First-principles data

C (space group R-3m) (-4.5% biaxial strain in the (0001) plane) was studied in r2SCAN+rVV10, where its strain energy per atom equals 160.8 meV atom⁻¹ and its average in-plane stress (tensile positive) equals -71.85 GPa.

zinc-blende ZnS (at 3 GPa) was studied in B3LYP, where its calculated minimum vertical band gap equals 3.800 eV. Experimentally, ZnS (zincblende, F-43m) at ambient pressure has a band gap of 3.54 eV (300 K, direct).

Within PBE+D3(BJ), cristobalite-like BPO4 (at 1.5 GPa) is found to have an effective mass of electrons of 0.65 m0.

Within PBEsol, tetragonal ordered Sc0.5In0.5N (space group P-4m2) is found to have a polarization-averaged long-wavelength refractive index of 2.622.

Within PBE, cubic CdF2 is found to have a calculated minimum vertical band gap of 3.607 eV. Experimentally, CdF2 (Fm-3m) has a smallest direct gap of 8.7 eV.

Within WC, half-Heusler TiCoSb (space group F-43m) (+1.2% biaxial strain in the (001) plane) is found to have a strain energy per atom of 4.158 meV atom⁻¹ and an average in-plane stress (tensile positive) of 3.640 GPa.

InP ((001) biaxial strain, ε = +0.75%) was studied in GW (G₀W₀@LDA), where its calculated band gap Eg equals 1.2 eV. Experimentally, unstrained InP (zincblende, F-43m) has a band gap of 1.34 eV (300 K, direct).

α-Zr (space group P63/mmc) was studied in r²SCAN, where its V/N equals 24 Å³ per atom. In experiments on it, the volume is 23.28 Å³/atom (diffraction).

Within PET-OMAD-S (machine-learned potential), tetragonal ordered Ga0.75Al0.25P (space group P-4m2) is found to have a second-order elastic constant C44 of 57.19 GPa, a Poisson's ratio (Hill) of 0.266, a calculated Vickers hardness (empirical relation) of 6.647 GPa, a longitudinal sound speed in the polycrystalline material of 6.108 km s⁻¹, an isotropic aggregate VS of 3.449 km s⁻¹ and a Debye characteristic temperature from elastic data of 419.4 K.

Within PBE, diamond cubic Sn (remark: without LO-TO splitting) is found to have a top zone-centre optical mode of 180 cm^-1. In experiments on Sn (alpha-Sn, diamond structure, Fd-3m), the highest zone-centre phonon is 197 cm⁻¹ (film, Raman spectroscopy).

Si was studied in PBEsol, where its compression modulus equals 94 GPa. Experiment gives it a bulk modulus of 99.2 GPa.

L12 TiRh3 was studied in LDA, where its V/N equals 13 Å³ per atom. When it is measured, the volume is 13.96 Å³/atom (diffraction).

Sr (space group Fm-3m) was studied in PBEsol, where its second-order elastic constant C11 equals 15.04 GPa and its second-order elastic constant C12 equals 11.00 GPa. When it is measured, the C11 is 17 GPa (from measured phonon spectra) and the C12 is 9.9 GPa (single crystal, 298 K).

Within r²SCAN, NaCl is found to have a harmonic average of the effective mass of holes over crystal directions of 1.322 m0.

Within SCAN, cubic Fe (space group Fm-3m) (remark: doubtful) is found to have a V/N of 10 Å³ per atom. In experiments on it, the volume is 11.58 Å³/atom (diffraction).

Within PBEsol, cubic perovskite CsCaBr3 (remark: without LO-TO splitting) is found to have a top zone-centre optical mode of 207 cm^-1.